DFT results

PBE+D3 gives ordered InP0.5Sb0.5 in P-4m2 an average volume per atom of 30 A^3/atom.

DFT-LDA gives CoPd3Ni2 in C2/m (-1.5% uniaxial strain along [001]) a first-shell Pd bond distance (max.) of 2.646 angstrom and a mean lateral strain ε_lat of 0.493 %.

DFT (PBEsol) predicts that SnGe2N4 in Imma (biaxially strained by -2% in the (001) plane) has a unit cell dimension a of 5.889 angstrom, a cell length b of 5.929 angstrom, a unit-cell edge length c of 8.648 angstrom, a crystal density of 7.038 g/cm^3, an average distance from each atom to its closest neighbor of 1.946 angstrom and a minimum first-shell coordination distance d_min of N of 1.872 angstrom.

PBE+U predicts that Cs2CuCr3F12 in R-3m has a unit cell dimension a of 7.465 angstrom and a unit-cell edge length c of 18.59 angstrom.

DFT (r2SCAN) predicts that Pb3Si in P-6m2 has a ΔEf of 0.4 eV per atom.

rev-vdW-DF2 gives 1T-PdTe2 (at the lattice parameters of NiTe2) a DOS within ~0.2 eV of EF of 0.487 states/eV per atom.

DFT (r2SCAN) gives HfSiO4 in F-43m an average volume per atom of 23 A^3/atom. Experimentally, HfSiO4 (I41/amd) has a volume of 10.73 Å³/atom (diffraction).

DFT (PBE) gives SrHfO3 in Cmcm (-0.5% strain applied along the [100] axis) a first-shell O bond distance (max.) of 2.089 angstrom and a mean lateral strain ε_lat of 0.091 %.

vdW-DF predicts that ordered AlSe0.5S0.5 in P-6m2 has an average volume per atom of 26 A^3/atom.

PET-OMat-S (machine-learned potential) gives Au4C3 in R-3m (remark: doubtful: it relaxed to a cell whose proportions differ from the given one's by over 8%; without LO-TO splitting) a highest-frequency Γ mode without LO–TO splitting of 498 cm⁻¹.

DFT (PBE) predicts that LaCoCu12 in Fm-3c has a unit cell dimension a of 11.59 angstrom.

DFT (PBEsol) predicts that zincblende MgSe in F-43m has a computed smallest direct gap of 2.531 eV. In experiments on it, the band gap is 4.05 eV (zinc blende, 300 K).

PET-MAD-S 1.6 (machine-learned potential) gives GaAl2NSb2 in P3m1 an average volume per atom of 22 A^3/atom.

DFT (PBEsol) gives Ca2Si2AsP2Cl3 in Cm (at the lattice parameters of Ca2Si2AsP2Br3) an average distance from each atom to its closest neighbor of 2.431 angstrom.

DFT (PBEsol) predicts that Li4CoAuIn2 in R3m has a ΔEf of -0.2 eV per atom.

PBE+U predicts that GdFe9Ge2 in I4_1/amd has a largest atomic spin magnetic moment of 7.040 Bohr magnetons.